GW (G₀W₀@PBE) predicts that rock-salt cesium iodide (biaxially strained by -3% in the (001) plane) has a theoretical energy gap of 5.98 eV. In experiments on unstrained CsI (Pm-3m), the band gap is 6.4 eV (host lattice of activated phosphor).
PBE+rVV10L predicts that the lithium silver bromide LiAg$_{3}$Br$_{4}$ in #12 has a theoretical energy gap of 1.17 eV.
TPSS predicts that the tantalum vanadium carbide TaV$_{3}$C$_{4}$ in #65 has a theoretical energy gap of 0.00 eV.
LDA (VWN) gives MnCo intermetallic in #123 (biaxially strained by -3% in the (110) plane) a theoretical energy gap of 0.00 eV.
rev-vdW-DF2 gives rhombohedral Pb$_{3}$P$_{2}$O$_{8}$ (+3% biaxial strain parallel to (11$\bar{2}$0), zero out-of-plane strain) a theoretical energy gap of 3.15 eV.
WC predicts that 2H-gallium arsenide has a theoretical energy gap of 0.34 eV. In the lab, GaAs (phase not stated) shows a band gap of 1.43 eV (E0 gap).
HSE06 hybrid DFT gives ordered W$_{0.25}$Mo$_{0.75}$O$_{3}$ in #6 (under uniaxial strain of -1% in the [100] direction) a theoretical energy gap of 2.36 eV.
HSEsol predicts that the magnesium cadmium sulfide MgCd$_{2}$S$_{3}$ in #36 has a theoretical energy gap of 2.74 eV.
SCAN gives the barium lanthanum niobium oxide Ba$_{2}$LaNbO$_{6}$ in #123 a theoretical energy gap of 0.00 eV.
DFT-LDA gives Ge2ZrTiO6 in P4/mmm a theoretical energy gap of 1.12 eV.
revPBE+D3(BJ) predicts that rhombohedral Sb in R-3m (-1.5% biaxial strain in the (0001) plane, other dimensions held) has a theoretical energy gap of 0.00 eV. As measured, unstrained Sb (amorphous) has a band gap of 0.1 eV.
HSE06 hybrid DFT gives ordered Cd$_{0.5}$Zn$_{0.5}$S in #156 (biaxially strained by +2% in the (0001) plane) a theoretical energy gap of 2.55 eV.
HSE06 hybrid DFT gives lead nickel tungstate in #225 (under uniaxial strain of -2% in the [001] direction) a theoretical energy gap of 3.35 eV.
DFT (PBE) predicts that Cs2Tl2I3Cl3 in R3m (-1% biaxial strain in the (0001) plane) has a theoretical energy gap of 0.50 eV.
HSE06@PBE gives antifluorite Mg2Ge in Fm-3m a theoretical energy gap of 0.54 eV. Experiment gives Mg2Ge (Fm-3m) a band gap of 0.57 eV (CaF2 type, indirect, optical).
HSE06@PBE gives the magnesium aluminum nitride Mg$_{3}$Al$_{2}$N$_{4}$ in #15 (biaxially strained by +2% in the (100) plane) a theoretical energy gap of 3.71 eV.
DFT (PBE) gives chalcopyrite CuGaSe2 in I-42d (+1.5% biaxial strain in the (001) plane, other dimensions held) a theoretical energy gap of 0.00 eV. Measurements on unstrained CuGaSe2 (chalcopyrite, I-42d) find a band gap of 1.7 eV (direct).
DFT (PBE) gives Sr2BiNbO6 in P4/mmm a theoretical energy gap of 0.56 eV.
HSE06@PBE gives a sheet of PbO (+1.5% biaxial strain in its plane) a theoretical energy gap of 3.79 eV.
PBE+D3(BJ) predicts that ordered AgInS$_{0.5}$Se$_{1.5}$ in #5 (under uniaxial strain of -2.25% in the [100] direction) (remark: doubtful: so small a gap may close between the k-points) has a theoretical energy gap of 0.06 eV.
DFT-LDA gives Ti5CN4 in Immm (-2.4% uniaxial strain along [001], other dimensions held) a theoretical energy gap of 0.00 eV.
WC gives vacancy-ordered double perovskite cesium platinum iodide (+2.4% biaxial strain parallel to (001), zero out-of-plane strain) a theoretical energy gap of 0.59 eV. In experiments on unstrained Cs2PtI6 (Fm-3m), the optical gap is 1.3 eV (powder, UV-vis-NIR with integrating sphere).
HSE06@PBE predicts that ordered W$_{0.75}$Mo$_{0.25}$O$_{3}$ in #8 (under an applied pressure of 5 GPa) has a theoretical energy gap of 2.74 eV.
HSEsol predicts that diamond cubic Si in Fd-3m has a theoretical energy gap of 1.09 eV. When it is measured, the band gap is 1.12 eV (adamantine, 300 K).